Formula	Space group	System	lab value	Theory	Remark	Result
monoclinic In3AlGaAs5	Cm	-	-	PET-OMAD-S+D3(BJ) (machine-learned potential)	-	compression modulus 63 GPa
triclinic Nb8As5P2Se	P1	pair in the far arrangement	-	DFT (PBE)	-	closest separation of the Se atom pair 4.822 angstrom
monoclinic Nb2W2Al11Zn	Cm	pair in the far arrangement	-	DFT (r2SCAN)	-	DOS near EF (about ±0.4 eV) 0.226 states/eV per atom; pair interaction energy (negative = attractive) 0.189 eV
SnGeSi4	P-1	neutral Ge vacancy, 36-atom cell, from the pure elements	-	DFT (PBEsol)	-	formation energy 2.69 eV
hexagonal Ta6AlSiC4	P-6m2	neutral tantalum vacancy (site 2 of 3), calculated in a cell of 48 atoms	-	r2SCAN+rVV10	-	DOS near EF (about ±0.4 eV) 0.308 states/eV per atom
ZnO	F-43m	(110) surface, 4.8 Å film	-	DFT (PBEsol)	-	⟨dNN⟩ 1.890 angstrom; distance between the top and bottom atomic planes of the slab 3.248 angstrom; separation of the closest pair of atoms 1.853 angstrom
monoclinic WTiO4(001)	P21/c	film thickness 7.4 Å	-	DFT (PBEsol)	-	DOS near EF (about ±0.2 eV) 0.405 states/eV per atom
ReO3-type MoO3	Pm-3m	-	-	PET-OMAD-S (machine-learned potential)	-	Γ-point frequency of the computational cell's topmost phonon branch 966.2 cm-1
rhombohedral AgAlTe2	R-3m	bismuth at the tellurium position, 1 in every 14 substituted	-	DFT-LDA	-	DOS near EF (about ±0.4 eV) 0.368 states/eV per atom
tetragonal Pb2SSe	P4mm	-	-	DFT (PBE)	-	a-axis lattice constant 4.326 angstrom; c-axis lattice parameter 6.149 angstrom; mass density 7.581 g cm⁻³; ⟨dNN⟩ 2.951 angstrom; separation of the closest pair of atoms 2.878 angstrom
Al2CO	P-6m2	(11-20) surface, 6.9 Å film	-	HSEsol	-	E_vac − E_VBM 5.90 eV
orthorhombic In2TeS(100)	Pmn21	film thickness 4.2 Å	-	DFT (PBEsol)	-	E_vac − E_VBM 5.34 eV
monoclinic VPO5	C2/m	neutral vanadium vacancy, calculated in a cell of 28 atoms	-	DFT (PBEsol)	doubtful: the result may have an error that comes from the set-up or the analysis	mean outward NN displacement Δr around the defect -1.020 angstrom
SnO2	P6222	-	SnO2 (rutile, P42/mnm): electronic permittivity = 4 (directional average)	DFT (PBEsol)	-	⟨ε∞⟩ 3.056
tetragonal NiAgCu2(100)	I-4m2	film thickness 3.7 Å	-	DFT (r2SCAN)	-	work function Φ 4.55 eV
LuRu3B2	P6/mmm	-	-	DFT (PBE)	-	DOS near EF (about ±0.4 eV) 0.653 states/eV per atom
ZrCuSiP	P4/nmm	(100) surface, 3.6 Å film	-	DFT (PBEsol)	doubtful	DOS near EF (about ±0.2 eV) 0.368 states/eV per atom
tetragonal SrPd2As2	I4/mmm	-	a = 4.376, c = 10.167 Å (ThCr2Si2-type, collapsed tetragonal, powder XRD)	DFT (PBE)	-	a-axis lattice constant 4.446 angstrom; c-axis lattice parameter 10.38 angstrom
A-type Y2O3	P-3m1	(11-20) surface, 7.3 Å film	-	DFT (PBE)	-	⟨dNN⟩ 2.169 angstrom; distance between the top and bottom atomic planes of the slab 5.755 angstrom; separation of the closest pair of atoms 2.103 angstrom
monoclinic Mo2SeS3	Cm	-	-	PBE+D3(BJ)	-	calculated direct gap Eg,dir 1.472 eV
orthorhombic WB4	Immm	carbon at the boron position, +1.5% (001) epitaxial strain, dopant fraction 1/32	-	r2SCAN+SOC	doubtful: it includes the strain energy of another functional's geometry	substitution energy E_sub 2.16 eV
MgCdZn2O4	Pm	-	-	DFT (PBEsol)	-	a-axis lattice constant 5.348 angstrom; b-axis lattice constant 3.311 angstrom; c-axis lattice parameter 5.793 angstrom
scheelite-type AgReO4(001)	-	film thickness 8.5 Å	-	DFT (PBEsol)	-	E_vac − E_VBM 7.09 eV
orthorhombic IrCuGe2	Pnnm	-	-	PET-MAD-S 1.6 (machine-learned potential)	-	lowest zone-center optical phonon frequency (negative if imaginary) 63.03 cm-1
2H-CuScO2(11-20)	-	film thickness 4.8 Å	-	DFT (PBE)	-	EA 2.11 eV
Zn2NCl	P3m1	sheet, 3 layers	-	DFT-LDA	doubtful	work function Φ 3.78 eV
hcp Ag(0001)	P63/mmc	film thickness 12.0 Å	-	DFT (PBE)	-	⟨dNN⟩ 2.921 angstrom; distance between the top and bottom atomic planes of the slab 9.510 angstrom; separation of the closest pair of atoms 2.919 angstrom
SnC	P63mc	under +0.8% of biaxial strain in the (0001) plane	-	DFT (PBEsol)	-	calculated max. energy gap near EF 0.816 eV; calculated HOMO-LUMO gap 0.816 eV
monoclinic Ga4PAs2Sb(010)	Cm	film thickness 8.2 Å	-	DFT (PBE)	-	EA 3.91 eV
rhombohedral Ru4GeSi3	R3	manganese at the ruthenium position (next to 1 Ge, 6 Ru and 6 Si), 25% Mn doping	-	DFT (PBE)	-	a-axis lattice constant 6.668 angstrom; c-axis lattice parameter 8.265 angstrom; ⟨d⟩ from the doped site to its 13 NNs 2.695 angstrom; ΔV/V (per-atom volumes) -2.741 %
orthorhombic SiGe	Pmma	neutral germanium-on-silicon antisite, Si-rich limit, 32-atom supercell under +3% (010) biaxial strain ({110} of the parent cubic lattice)	-	SevenNet-l3i5 (machine-learned potential)	-	formation energy -0.04 eV
MgCd3S4	P21/m	Te substituting for S (next to 6 Cd), 1 in 16	-	MACE-MPA-0 (machine-learned potential)	-	substitution energy E_sub 0.92 eV